DFT results

Formula  Symmetry  System  Functional  Remark  Result  measured
TaPt3Se8  C2/m, #12  -0.8% [001] uniaxial strain  r2SCAN meta-GGA  -  density of states within about 0.4 eV of the Fermi level 0.258 states/eV per atom  -
MnTcF6  Fm-3m, #225  moments aligned ferromagnetically  TASK  -  calculated band gap 2.5 eV  -
NiCu9  Cm, #8  -3% [001] uniaxial strain  MEAM (force field)  -  volume 12 Å³ per atom  -
V2Au  I4/mmm, #139  -  PBEsol+DMFT  -  calculated band gap 0.0 eV  -
K2CdTiO4  I-4, #82  -  vdW-DF3-opt2  -  volume 17 Å³ per atom  -
VTaCSe2  P3m1, #156  -  HSE06+D3(BJ)  -  calculated band gap 0.0 eV  -
BaSiF6  Fm-3m  -  MGGAC  -  mean electron mass 0.65 electron masses  -
CrPd3  I4/mmm, #139  under biaxial strain of -2.4% in the (001) plane, other dimensions fixed  WC  -  density of states within about 0.2 eV of the Fermi level 1.175 states/eV per atom; spin polarisation near the Fermi level 57.33 %; largest spin moment on one atom 2.475 μB  -
MoZrCN  P4mm, #99  -  OFR2  -  volume 11 Å³ per atom  -
Mo4CoRh  F-43m, #216  at the lattice parameters of Cr4CoRh  r2SCAN meta-GGA  -  density of states within about 0.2 eV of the Fermi level 0.604 states/eV per atom; shear modulus (Hill average) 178.7 GPa; Young's modulus (Hill average) 490.3 GPa; elastic constant C11 868.8 GPa; elastic constant C12 525.6 GPa; elastic constant C44 183.5 GPa  -
TiCo5Pt4  P4/mmm  on the lattice of TiCo5Al4  DFT (PBEsol)  -  net moment 0.8 μB per atom  -
YGe2  I4_1/amd, #141  biaxial ε∥ = +2%, (001) plane  r2SCAN meta-GGA  -  lattice constant a 4.048 Å; lattice constant c 16.26 Å; density 5.839 g/cm³; mean distance to the nearest neighbour 2.730 Å; shortest distance from Ge to its first shell of neighbours 2.528 Å; longest distance from Ge to its first shell of neighbours 2.549 Å  unstrained YGe2 (ThSi2 type, I41/amd): a = 4.06, c = 13.68 Å
C3H5N3O4  Cc, #9  at 1.5 GPa  rVV10  without LO-TO splitting  top optical phonon 3262 cm⁻¹  C3H5N3O4 (Cc) at ambient pressure: highest zone-centre phonon = 3142 cm⁻¹ (infrared)
NbTa5Mo6  Immm, #71  at 6 GPa  PET-MAD-S 1.6 (machine-learned potential)  -  volume 16 Å³ per atom  -
C2H18CdN2O12S2  P-1, #2  at 0.5 GPa  rVV10  -  longest distance from Cd to its first shell of neighbours 2.313 Å; change in volume -1.193 %  -
Mn6O  P-31m  -  r2SCAN meta-GGA  -  density of states within about 0.2 eV of the Fermi level 1.034 states/eV per atom  -
GeSb2S4  R3m, #160  biaxial ε∥ = +1.6%, (0001) plane  rev-vdW-DF2  -  lattice constant a 3.924 Å; lattice constant c 37.06 Å; density 4.478 g/cm³; mean distance to the nearest neighbour 2.675 Å; shortest distance from S to its first shell of neighbours 2.546 Å; longest distance from S to its first shell of neighbours 2.929 Å  -
BaAu2Si  P63/mmc  -  MACE-MPA-0 (machine-learned potential)  without LO-TO splitting  top optical phonon 177 cm⁻¹  -
InBPSb  P222_1, #17  -  optPBE-vdW  doubtful: it relaxed to a cell whose proportions differ from the given one's by over 8%  energy of formation 0.2 eV per atom  -
MgPtGa  P-62m, #189  -  HSE06 hybrid DFT  -  calculated band gap 0.0 eV  -
BaLiSi  P6_3/mmc, #194  -  DFT-LDA  -  density of states within about 0.2 eV of the Fermi level 1.513 states/eV per atom  -
Ga7P6Sb  R3m, #160  -  DFT (PBEsol)  -  volume 21 Å³ per atom  -
HfPtVS6  P312, #149  -  vdW-DF-C09  -  volume 19 Å³ per atom  -
Cu2HgGeSe2Te2  C2, #5  -  MACE-MPA-0 (machine-learned potential)  -  lowest optical phonon at the zone centre (negative if imaginary) 34.61 cm⁻¹  -
La5As4Bi  I4/mmm, #139  -  DFT (PBEsol)  -  density of states within about 0.2 eV of the Fermi level 0.105 states/eV per atom  -
Rb2CaSe2O8  R-3m, #166  biaxial ε∥ = -0.75%, (0001) plane  PBEsol+D3(BJ)  -  calculated band gap 4.0 eV  -
PuNi3-type YNi3  -  -  DFT (PBEsol)  -  energy of formation -0.4 eV per atom  -
Fe5Al4Si  P4/mmm  -  HSE06 hybrid DFT  -  calculated band gap 0.0 eV  -
WSTe  Aem2, #39  at the lattice parameters of HfSTe  rev-vdW-DF2  -  density of states within about 0.2 eV of the Fermi level 0.433 states/eV per atom  -
YScZnIn  P4/nmm, #129  -  r²SCAN+SOC  -  calculated band gap 0.0 eV  -
Sr2Si3  Cmcm, #63  biaxial ε∥ = +2.4%, (001) plane  PET-OMat-S (machine-learned potential)  -  volume 26 Å³ per atom  -
W2SSeTe2  P3m1, #156  -  rev-vdW-DF2  -  energy of formation -0.3 eV per atom  -